Calculated properties

Within DD-RSH-CAM with spin-orbit coupling, ZnBe₃Te₄ (P3m1, No. 156) is found to have a theoretical excess of the least direct gap over the band gap by DD-RSH-CAM of 0.43 eV.
Within DFT-r2SCAN, Ba4Sc2Nb10O17F2 (I4/mmm) is found to have a bulk modulus of 159 GPa.
the (112) orthorhombic GdAlO₃ surface was studied in DFT-r2SCAN, where its surface energy equals 1.6 J/m2.
Within DFT-r2SCAN, the (101̄) NbAs₂ surface (C2/m, No. 12) is found to have a surface energy of 1.1 J/m2.
Within r2SCAN+U+rVV10, VO[BO2F(OH)] (P212121) is found to have a volume of 9 Å³/atom.
Rh4Zr3Te4 (P-43m) was studied in DFT-HSE06, where its theoretical least direct gap equals 1.57 eV.
Sc16Pt7Ge8 (Pm) was studied in DFT-r2SCAN, where its energy above competing phases equals 41 meV/atom.
Within DFT-r2SCAN, ordered TiGe₀.₅Si₀.₅ (Pmn2₁, No. 31) is found to have a theoretical band gap of 0.0 eV.
Within r2SCAN+U, Mg2VO3 (P-3m1) is found to have a theoretical least direct gap of 2.69 eV.
Within r2SCAN+rVV10, LaTh₂Ni (Pnma, No. 62) is found to have a net magnetic moment of 0.0 μB/atom.
Sr₃BrCl₅ (C2/m, No. 12) was studied in a hybrid's calculation of manganese's light (HSE06 ΔSCF on r2SCAN+U's structure, scaled to measurement), where its energy of Mn²⁺'s emission equals 2.14 eV.
Within DFT-r2SCAN, Sc12Hf11WN24 (P-6m2) is found to have a density of 9.23 g/cm³, an energy above competing phases of 29 meV/atom, a cohesive energy of 7.06 eV/atom and a states at Fermi level of 0.13 per eV per atom.
Dy₃Pt₇Ge₄ (C2/m, No. 12) was studied in DFT-r2SCAN, where its volume equals 18 Å³/atom.
Ba₇Hf₄O₁₃(O₂)₂ (C2/c, No. 15) was studied in r2SCAN+rVV10, where its elongation of the equilibrium shape equals 1.01 and its flatness of the equilibrium shape equals 2.33.
the (010) GaAlAs₂O₈ surface (P1̄, No. 2) was studied in r2SCAN+rVV10, where its semilocal ionisation energy equals 9.18 eV and its semilocal electron affinity equals 6.19 eV.
Within DFT-r2SCAN, BiMg₂AlMo₆O₂₄ (Pc, No. 7) is found to have a formation energy of -2.2 eV/atom.